First-principles data

| Compound | Symmetry | Method | Cell volume per atom [Å3/atom] | experiment |
|---|---|---|---|---|
| lithium thorium nitride Li2ThN2 | P-3 | r2SCAN | 13.0 | volume = 13.11 Å³/atom (diffraction) |
| lithium nickel phosphide LiNi6P4 | P-6m2 | SevenNet-0 (machine-learned potential) | 11.8 | - |